Task: estimate the GFN1-xTB (tight binding) result for B1 silicon carbide (biaxially strained by +2% in the (001) plane).
Answer: theoretical band gap 2.26 eV
When unstrained SiC (6H, P63mc) is measured, the band gap is 2.9 eV (300 K, indirect).

Q: What does SevenNet-l3i5 (machine-learned potential) give for hexagonal manganese diboride [P6/mmm] (biaxially strained by -1.5% in the (0001) plane)?
A: The volume is 7.5 Å³ per atom.
Experimentally, unstrained MnB2 (P6/mmm) has a volume of 7.92 Å³/atom (diffraction).

Q: What does PET-MAD-S 1.6 (machine-learned potential) give for Na2TiMoO6 [P4/mmm]?
A: The volume is 11.5 Å³ per atom.

Q: What does GGA-PBE give for a two-dimensional (2D) nanosheet of Sb4SSe2Te3 (remark: doubtful)?
A: The electron affinity is 4.59 eV.

Task: estimate the GGA-PBE result for rhombohedral SrSc2ZrO6 [R32].
Answer: density 4.665 g/cm³, mean distance to the nearest neighbour 2.055 Å, lattice constant a 5.672 Å, lattice constant c 13.98 Å and mean distance from the Zr site to its 3 nearest neighbours 2.004 Å

Q: What does GGA-PBE give for low cristobalite (silica) (biaxially strained by +2.4% in the (001) plane)?
A: The energy relative to the unstrained cell is 2.253 meV/atom and the mean in-plane stress, positive in tension is 1.293 GPa.

Task: estimate the PET-OMat-S (machine-learned potential) result for CuCrSnS4 [Imma] (+3% shear strain between [100] and [001]).
Answer: energy relative to the unstrained cell 2.631 meV/atom and shear stress 1.407 GPa

Task: estimate the GGA-PBE result for MgZnAl4O8 [F-43m] (+2.25% biaxial strain in the (001) plane).
Answer: volume 9.9 Å³ per atom